DFT results

At the DFT (PBEsol) level, HfCrNO (space group R3m, no. 160) shows a heat of formation of -1.64 eV per atom.
At the DFT (PBEsol) level, CuIn2 (space group Immm) shows a mass per unit volume of 8.146 g cm⁻³, a mean nearest-neighbor separation of 2.656 Å, a unit cell dimension a of 3.694 Å, a b of 4.021 Å, a length of lattice vector c of 8.046 Å and a ⟨d⟩ from the Cu site to its 12 NNs of 3.094 Å.
According to SevenNet-l3i5 (machine-learned potential), Sr₄Nb₂O₉ (space group P-3m1, no. 164) has a V/N of 16.0 Å^3/atom.
At the SevenNet-l3i5 (machine-learned potential) level, CoNi₂Si (space group Fm-3m, no. 225) shows a lowest q = 0 optical phonon frequency ν_opt (minus sign if imaginary) of 164.4 1/cm.
At the DFT (PBEsol) level, Ag₂Cu₃NiSn₂ (space group Pm, no. 6) (+3% uniaxial deformation along [001]) shows a maximum first-shell Ag–neighbour separation r_max of 3.035 Å and an average Poisson strain of -1.177 %.
According to DFT-LDA, Sr₂MoCrO₆ (space group P4/mmm, no. 123) ((001) biaxial strain, ε = +1%) (remark: not the ground state; doubtful) has an E(ε) − E(0) of 2.469 meV per atom.
At the PET-MAD-S 1.6 (machine-learned potential) level, half-Heusler TiNiSi ((110) biaxial strain, ε_∥ = -3.6%, ε_⊥ = 0) (remark: without LO-TO splitting) shows a top zone-centre optical mode of 417 1/cm.
At the rev-vdW-DF2 level, WMoSeSTe₂ (space group P3m1, no. 156) shows a V/N of 22.0 Å^3/atom.
According to DFT (PBEsol), AuPb₄ (space group Ccce, no. 68) has a unit cell dimension a of 6.902 Å, a b of 12.07 Å, a length of lattice vector c of 6.775 Å, a mass per unit volume of 12.07 g cm⁻³, a mean nearest-neighbor separation of 2.936 Å and a shortest Au–neighbor distance in the first coordination shell of 2.936 Å.
At the DFT (PBE) level, PdIr (space group R-3m, no. 166) ((0001) biaxial strain, ε = +2.4%) (remark: doubtful: the average over energy may be far from the value at the Fermi level itself, and can even change the other way) shows an electronic density of states near the Fermi level (within about 0.2 eV) of 1.257 states/eV per atom.
At the DFT (PBEsol) level, CdZn₃Te₄ (space group Pm, no. 6) shows a V/N of 29.3 Å^3/atom.
At the DFT (r2SCAN) level, HfVN₂ (space group Ama2, no. 40) (remark: doubtful: it includes the strain energy of another functional's geometry) shows an energy per atom referenced to the P-6m2 atomic arrangement of -90.16 meV per atom.
According to DFT (PBEsol), rhombohedral germanium monoselenide (space group R3m, no. 160) has a calculated E_g of 0.44 eV. Experiment gives GeSe (orthorhombic, Pnma) a band gap of 1.16 eV.
According to PET-OMAD-S (machine-learned potential), TiGa₈ (space group I4/mmm, no. 139) (remark: without LO-TO splitting) has a top zone-centre optical mode of 195 1/cm.
At the DFT (PBEsol) level, Ca₂ZrTiO₆ (space group I4/m, no. 87) (remark: without LO-TO splitting) shows a top zone-centre optical mode of 821 1/cm.
At the PET-OMAD-S (machine-learned potential) level, wurtzite SiGe (space group P63mc) shows an energy difference ΔE with respect to the Pmma phase of 5.89 meV per atom.
According to DFT-LDA, ReRu9 (space group P-6m2) (-1% biaxial strain in the (0001) plane) has a strain perpendicular to the (0001) plane of 0.528 %.
According to HSE06@PBE, a 2D form of HgZnCl₄ (lattice parameters set to HgZnBr₄ values) has an IP of 8.50 eV.
According to DFT (PBE), TaNbV₂O₁₀ (space group Pm, no. 6) (-2% uniaxial deformation along [010]) has a unit cell dimension a of 4.034 Å, a b of 3.659 Å, a length of lattice vector c of 12.59 Å, a mass per unit volume of 4.788 g cm⁻³, a mean nearest-neighbor separation of 1.781 Å and a shortest Ta–neighbor distance in the first coordination shell of 1.834 Å.
According to DFT-LDA, Sb2S3 (space group C2/m) has a V/N of 22.9 Å^3/atom. In experiments on Sb2S3 (Pnma), the volume is 24.22 Å³/atom (128 K, diffraction).
According to DFT (PBE), Y₃Co₁₃Si₂ (space group P6/mmm, no. 191) has a maximum atom-resolved spin moment of 1.610 μ_B.
According to HSE06@PBE, cubic potassium niobium oxide ((001) biaxial strain, ε = -2%) has a calculated E_g of 3.46 eV.
According to CHGNet 0.3.0 (machine-learned potential), HfZrMo₄ (space group F-43m, no. 216) (uniaxial strain ∥ [001]: -3%, transverse dimensions constant) has an E(ε) − E(0) of 11.01 meV per atom and a tension-positive uniaxial stress of -7.080 GPa.
According to BLYP, RuCuHg₂ (space group P4/mmm, no. 123) (lattice parameters set to CoCuHg₂ values) has a magnetic moment per atom of 0.15 Bohr magnetons per atom.